Calculated properties

Q: What does PBE give for NbTaP₂ (#44) (biaxially strained by +1% in the (001) plane)?
A: The a-axis lattice constant is 3.365 angstrom, the lattice parameter b is 3.380 angstrom, the lattice parameter c is 11.33 angstrom, the density is 8.655 g/cm³, the avg. NN distance r_NN is 2.542 angstrom and the distance from tantalum to the closest atom in its first coordination shell is 2.543 angstrom.

When Fe2MoB4 (Immm) is measured, a = 2.984, b = 3.128, c = 12.7 Å (diffraction, on the paper's own axes).
Q: What does PBEsol give for Fe₂MoB₄ (#71)?
A: The a-axis lattice constant is 2.964 angstrom, the lattice parameter b is 3.068 angstrom, the lattice parameter c is 12.52 angstrom, the density is 7.317 g/cm³, the avg. NN distance r_NN is 1.934 angstrom and the distance from boron to the closest atom in its first coordination shell is 1.780 angstrom.

Q: What does PBE give for NiPtCoFe (#47) (biaxially strained by +2% in the (001) plane)?
A: The a-axis lattice constant is 3.715 angstrom, the lattice parameter b is 3.737 angstrom, the lattice parameter c is 3.675 angstrom, the density is 11.99 g/cm³, the avg. NN distance r_NN is 2.613 angstrom and the distance from cobalt to the closest atom in its first coordination shell is 2.613 angstrom.

As measured, unstrained Ir3La (rhombohedral PuNi3 type, R-3m) has a = 5.32, c = 26.34 Å (hexagonal setting, diffraction).
Task: estimate the PBEsol result for Ir₃La (#166) (biaxially strained by -1.6% in the (0001) plane).
Answer: a-axis lattice constant 5.260 angstrom, lattice parameter c 26.69 angstrom, density 16.72 g/cm³, avg. NN distance r_NN 2.733 angstrom, distance from iridium to the closest atom in its first coordination shell 2.607 angstrom and maximum distance from Ir to its first-shell neighbors 2.756 angstrom

Task: estimate the LDA result for Al₂AsP (#115) (-1.5% [001] uniaxial strain).
Answer: a-axis lattice constant 3.933 angstrom, lattice parameter c 5.447 angstrom, density 3.150 g/cm³, avg. NN distance r_NN 2.379 angstrom, distance from phosphorus to the closest atom in its first coordination shell 2.365 angstrom and maximum distance from P to its first-shell neighbors 2.365 angstrom

Q: What does r2SCAN give for CrNbW₂N₄ (#156)?
A: The a-axis lattice constant is 2.840 angstrom, the lattice parameter c is 22.45 angstrom, the density is 12.04 g/cm³, the avg. NN distance r_NN is 2.130 angstrom, the distance from chromium to the closest atom in its first coordination shell is 2.055 angstrom and the maximum distance from Cr to its first-shell neighbors is 2.102 angstrom.

Task: estimate the PBE result for Zn₂AsF (#160) (P = 2 GPa).
Answer: a-axis lattice constant 4.196 angstrom, density 5.600 g/cm³, avg. NN distance r_NN 2.250 angstrom and average distance from the Zn site to its 4 nearest neighbors 2.401 angstrom

Q: What does PBE give for In2GaAlN4 (P3m1) (at 12 GPa)?
A: The a-axis lattice constant is 3.281 angstrom, the lattice parameter c is 10.85 angstrom, the density is 6.277 g/cm³, the avg. NN distance r_NN is 1.948 angstrom, the distance from aluminum to the closest atom in its first coordination shell is 1.838 angstrom and the maximum distance from Al to its first-shell neighbors is 1.965 angstrom.

Q: What does PBEsol give for Sn₂SiGeO₈ (#47)?
A: The a-axis lattice constant is 3.006 angstrom, the lattice parameter b is 6.414 angstrom, the lattice parameter c is 6.536 angstrom, the density is 6.142 g/cm³, the avg. NN distance r_NN is 1.906 angstrom and the distance from tin to the closest atom in its first coordination shell is 1.975 angstrom.

Task: estimate the PBE+D3(BJ) result for NbVSe₄ (#187) (biaxially strained by -1.6% in the (0001) plane).
Answer: a-axis lattice constant 3.310 angstrom, lattice parameter c 12.46 angstrom, density 6.457 g/cm³, avg. NN distance r_NN 2.528 angstrom, distance from niobium to the closest atom in its first coordination shell 2.571 angstrom and maximum distance from Nb to its first-shell neighbors 2.571 angstrom

Task: estimate the PBEsol result for AlIn₅Ni₃ (#156) (remark: doubtful: the k-mesh, or the interpolation on it, may be too coarse).
Answer: a-axis lattice constant 4.245 angstrom and lattice parameter c 10.63 angstrom

Task: estimate the r2SCAN result for TaHf₂C₃ (#12) (C2/m configuration, 50% heteroatomic pairs).
Answer: a-axis lattice constant 16.79 angstrom, lattice parameter b 3.234 angstrom, lattice parameter c 5.594 angstrom, density 13.31 g/cm³, avg. NN distance r_NN 2.266 angstrom and cell angle beta (conventional cell) 109.4 degrees

In experiments on CrCuO2 (delafossite, R-3m) at ambient pressure, a = 2.977, c = 17.111 Å.
Q: What does PBE give for delafossite CrCuO₂ (P = 6 GPa)?
A: The a-axis lattice constant is 2.926 angstrom, the density is 5.658 g/cm³, the avg. NN distance r_NN is 1.822 angstrom and the average distance from the Cr site to its 2 nearest neighbors is 1.743 angstrom.

When Si (Fd-3m) is measured, a = 5.43 Å (diamond, 300 K) and the density is 2.34 g/cm³ (diamond, theoretical (fully dense)).
Q: What does PBEsol give for diamond cubic Si (Fd-3m)?
A: The a-axis lattice constant is 5.440 angstrom, the density is 2.317 g/cm³ and the avg. NN distance r_NN is 2.356 angstrom.

In experiments on FeNi (P4/mmm), a = 2.533, c = 3.582 Å (diffraction). In experiments on FeNi (tetrataenite, P4/mmm), the density is 8.28 g/cm³.
Q: What does PBEsol give for L10 FeNi?
A: The a-axis lattice constant is 2.474 angstrom, the lattice parameter c is 3.522 angstrom, the density is 8.822 g/cm³ and the avg. NN distance r_NN is 2.474 angstrom.

Task: estimate the r2SCAN result for WNbZr₂C₄ (#12).
Answer: a-axis lattice constant 10.72 angstrom, lattice parameter b 3.211 angstrom, lattice parameter c 5.557 angstrom, density 8.937 g/cm³, avg. NN distance r_NN 2.244 angstrom and cell angle beta (conventional cell) 99.93 degrees

Task: estimate the PBE result for Ge₁₅Si (#156) (biaxially strained by +2.4% in the (0001) plane).
Answer: a-axis lattice constant 4.156 angstrom, lattice parameter c 26.39 angstrom, density 4.700 g/cm³, avg. NN distance r_NN 2.501 angstrom, distance from silicon to the closest atom in its first coordination shell 2.462 angstrom and maximum distance from Si to its first-shell neighbors 2.513 angstrom

Experimentally, WPbO4 (I41/a) at ambient pressure has a = 5.445, c = 12.05 Å (diffraction) and a density of 8.24 g/cm³.
Q: What does r2SCAN give for stolzite (WPbO₄) (P = 6 GPa)?
A: The a-axis lattice constant is 5.386 angstrom, the lattice parameter c is 11.63 angstrom, the density is 8.956 g/cm³, the avg. NN distance r_NN is 1.909 angstrom and the average distance from the Pb site to its 8 nearest neighbors is 2.557 angstrom.

Task: estimate the PBE result for HfGeSi₂O₈ (#119).
Answer: a-axis lattice constant 6.445 angstrom, lattice parameter c 6.032 angstrom, density 5.769 g/cm³ and avg. NN distance r_NN 1.710 angstrom

Measurements on GaCuO2 (R-3m) at ambient pressure find a density of 6.034 g/cm³ (X-ray).
Q: What does PBE give for GaCuO₂ (#160) (P = 6 GPa)?
A: The a-axis lattice constant is 3.254 angstrom, the lattice parameter c is 15.55 angstrom, the density is 5.773 g/cm³, the avg. NN distance r_NN is 1.904 angstrom, the distance from gallium to the closest atom in its first coordination shell is 1.847 angstrom and the maximum distance from Ga to its first-shell neighbors is 1.962 angstrom.

Task: estimate the PBE result for YLaBr₃Cl₃ (#174).
Answer: a-axis lattice constant 7.856 angstrom, lattice parameter c 4.205 angstrom, density 4.240 g/cm³, avg. NN distance r_NN 2.940 angstrom, distance from lanthanum to the closest atom in its first coordination shell 3.049 angstrom and maximum distance from La to its first-shell neighbors 3.111 angstrom

As measured, GeTe (R3m) has a = 4.16, c = 10.677 Å (powder XRD) and a density of 6.14 g/cm³.
Task: estimate the PBEsol result for α-GeTe (R3m).
Answer: a-axis lattice constant 4.156 angstrom, lattice parameter c 10.43 angstrom, density 6.395 g/cm³, avg. NN distance r_NN 2.831 angstrom and minimum Ge–neighbor distance d_min 2.831 angstrom

Task: estimate the PBE+D3(BJ) result for V₄HfS₅Se₅ (#156).
Answer: a-axis lattice constant 3.345 angstrom, lattice parameter c 28.69 angstrom, density 5.599 g/cm³, avg. NN distance r_NN 2.443 angstrom, distance from sulfur to the closest atom in its first coordination shell 2.356 angstrom and maximum distance from S to its first-shell neighbors 2.380 angstrom

Task: estimate the PBEsol result for AlGaInN₃ (#156) (+3.6% [0001] uniaxial strain).
Answer: a-axis lattice constant 3.242 angstrom, lattice parameter c 16.65 angstrom, density 5.557 g/cm³, avg. NN distance r_NN 1.986 angstrom, distance from nitrogen to the closest atom in its first coordination shell 1.900 angstrom and maximum distance from N to its first-shell neighbors 2.219 angstrom